First-principles data

Task: estimate the r2SCAN result for NaTl2CuF8 in P-1.
Answer: shortest Cu–F bond length 1.87 Å, shortest Na–F bond length 2.21 Å and shortest Tl–F bond length 2.25 Å

Q: What does r2SCAN give for LaMgGa in P-62m?
A: The atomic volume is 25.6 Å^3/atom.
In the lab, LaMgGa (P-62m) shows a volume of 25.56 Å³/atom (diffraction).